First-principles data

| Crystal | Symmetry | Case | measured | Method | Remark | Net moment [μB/atom] |
|---|---|---|---|---|---|---|
| O8V3W | Cmmm | - | - | DFT (PBEsol) | - | 0.37 |
| Fe2Ni3Ru3 | Pmmm | [010] axis strained by +2.4%, remaining dimensions unchanged | - | DFT (PBEsol) | - | 0.80 |
| HfO4V | P-421m | - | - | DFT (PBE) | - | 0.17 |
| BaMn4O8 | R-3m | - | - | DFT (PBEsol) | - | 0.77 |
| CoFe6Pd | Amm2 | +1.5% [100]/[010] shear strain | - | DFT (PBEsol) | - | 2.24 |
| FeMnNiPt | Cmmm | at p = 1.5 GPa | - | DFT (PBE) | - | 1.30 |
| AgCuMn2As2 | P-4m2 | - | - | DFT (PBE) | - | 1.07 |
| MnNiP | P-62m | under biaxial strain of +1.6% in the (11-20) plane | - | r2SCAN meta-GGA | - | 1.00 |
| CeO6Pb2Ta | R3 | - | - | MS2 | - | 0.10 |
| Co2Si | Fm-3m | - | - | DFT-LDA | - | 0.08 |
| CrInO4Sr | I4mm | - | - | r2SCAN meta-GGA | not the ground state | 0.43 |
| tetrataenite (FeNi) | - | [001] axis strained by +3%, remaining dimensions unchanged | unstrained Fe0.5Ni0.5 (alloy, Fm-3m): saturation moment per atom 1.69 μB (experimental value quoted from Swartzendruber et al.) | revPBE | - | 1.69 |
| spinel ferrous chromite | - | under biaxial strain of -1% in the (001) plane | unstrained FeCr2O4 (spinel, Fd-3m): saturation moment per atom 0.11 μB | r2SCAN+rVV10 | - | 0.29 |
| Ca4V2O9 | P63/m | - | - | PBE+U | - | 0.00 |
| zircon-type gadolinium orthovanadate | - | under biaxial strain of +1% in the (110) plane | - | DFT (PBE) | - | 1.17 |
| Mn2ZrTiO6 | R3 | - | - | DFT (PBEsol) | not the ground state | 1.00 |
| Al4CoCu2Pt | Cmmm | under biaxial strain of -2% in the (100) plane | - | DFT (PBEsol) | - | 0.04 |
| CoFeMnPt | P4mm | under biaxial strain of -2.4% in the (100) plane | - | DFT (PBEsol) | doubtful | 0.00 |
| Rb2CrF6 | Fm-3m | +2% biaxial strain in the (001) plane | - | DFT (PBE) | - | 0.22 |
| Cs4F12Mn3Zn | R-3m | - | - | PBE+U | - | 0.25 |
| copper iron tin sulphide | Fmm2 | +2.25% [010]/[100] shear strain | - | r2SCAN meta-GGA | - | 0.00 |
| Co2Ni2PdPt | P3m1 | -0.8% [0001] uniaxial strain | - | r2SCAN+rVV10 | - | 0.99 |
| Co5Cu3 | P-6m2 | under biaxial strain of -1.2% in the (0001) plane | - | DFT (PBE) | - | 1.02 |
| NaNiO4Sn | Pmc21 | - | - | PBE+U | - | 0.14 |